DFT results

(001)-oriented beta-GaInO3 surface, film thickness 11.8 Å / GGA-PBEsol / surface energy per unit area 1.43 J/m2
(110)-oriented Hf2CN surface (No. 123), film thickness 6.8 Å / MACE-MPA-0 (machine-learned potential) / surface energy per unit area 1.77 J/m2
Si3Ge (P-4m2) / PET-OMat-S (machine-learned potential) / average volume per atom 21.1 Å³ per atom
CsCNS (Pnma), (100) surface, 12.3 Å film / DFT-LDA (remark: doubtful: it includes the strain energy of another functional's geometry) / surface energy per unit area 0.21 J/m2
Al3NPAs (No. 44), neutral As interstitial (As(i)), 30-atom host supercell / r²SCAN / maximum host-atom displacement 1.119 Å
AgO4I (No. 121) / PET-OMat-S+D3(BJ) (machine-learned potential) / average volume per atom 16.0 Å³ per atom [measured: AgO4I (I41/a): volume 14.51 Å³/atom (diffraction)]
VWSi4 (C2/m), (110) surface, 8.9 Å film / GGA-PBE / surface energy per unit area 2.20 J/m2
CrPS4 (No. 12), neutral Cr vacancy (VCr), 36-atom host supercell / r2SCAN+rVV10 / M_tot per cell 12 Bohr magnetons / largest on-site spin moment 2.702 Bohr magnetons
W2SSe3 (No. 156), neutral Se vacancy (VSe) (site 1 of 3), vs. pure elements, 24 atoms/cell / DFT-LDA (remark: doubtful: it includes the strain energy of another functional's geometry) / ΔE_f 3.34 eV
LaYSc2O6 (Cm) / GGA-PBEsol / average electron effective mass 1.40 m₀
Ga2AlIn2ScN6 (No. 8) / PW91 / reciprocal of the direction-averaged inverse hole effective mass 0.512 m₀
(001)-oriented BaSiN2 surface (No. 64), film thickness 7.7 Å / HSE06@PBE / calculated bandgap energy 2.69 eV [measured: bulk BaSiN2 (Cmce): band gap 4.1 eV (powder, diffuse reflectance)]
Zn5CdO6 (No. 156) / DFT-LDA / Voigt–Reuss–Hill shear modulus 35.20 GPa / VRH Young's modulus 97.95 GPa / C11 196.8 GPa / C12 124.2 GPa / C13 118.4 GPa / C33 239.6 GPa
Al2Ru4NbTi (No. 123), Si substituting for Al (SiAl) (site 1 of 2), 1/8 substitution / PET-OMat-S (machine-learned potential) / ΔE_sub -0.48 eV
Cr2CdSe4 (No. 141), Pb substituting for Cr (PbCr), 1/8 substitution / WC (remark: doubtful: it includes the strain energy of another functional's geometry) / ΔE_sub 0.87 eV
In2PSb (R3m), Te substituting for Sb, 1 in 7 / GGA-PBE (remark: doubtful: it includes the strain energy of another functional's geometry) / ΔE_sub -0.26 eV
PtS2 (No. 164), nanosheet, 3-layer slab / GGA-PBEsol (remark: doubtful: it includes the strain energy of another functional's geometry) / cleavage energy E_cl 0.11 J/m2
AgCrSe2 (R3m), under +1% of biaxial strain in the (0001) plane / DFT-LDA / calculated maximum gap around the Fermi energy 0.380 eV / calculated electronic gap between occupied and empty levels 0.380 eV [measured: unstrained AgCrSe2 (ordered layered phase, R3m): band gap 0.5 eV (single crystal, optical conductivity from reflectivity)]
MoWO4 (No. 187), Hf substituting for W (HfW), 1/4 substitution / PBE0 / calculated electronic gap between occupied and empty levels 0.000 eV
ZnHgO2 (No. 156) / GGA-PBE / a 3.404 Å / lattice parameter c 5.954 Å
(001)-oriented InSe surface (No. 58), film thickness 10.3 Å / HSE06@PBE / calculated lowest direct bandgap 1.254 eV [measured: bulk InSe (rhombohedral, R3m): smallest direct gap 1.35 eV]
1T-SnS2, nanosheet, layer count 1 / r2SCAN+D3(BJ) / mean nearest-neighbour distance 2.570 Å / out-of-plane distance between the outermost atoms 2.931 Å / a 3.656 Å
InGaSbAs (R3m), (11-20) surface, 8.6 Å film / vdW-DF2 (remark: doubtful: it includes the strain energy of another functional's geometry) / surface energy per unit area 0.39 J/m2
MoWSe3Te (No. 156), P substituting for Te (PTe), 1/4 substitution / PBE+D3(BJ) / ΔE_sub 0.40 eV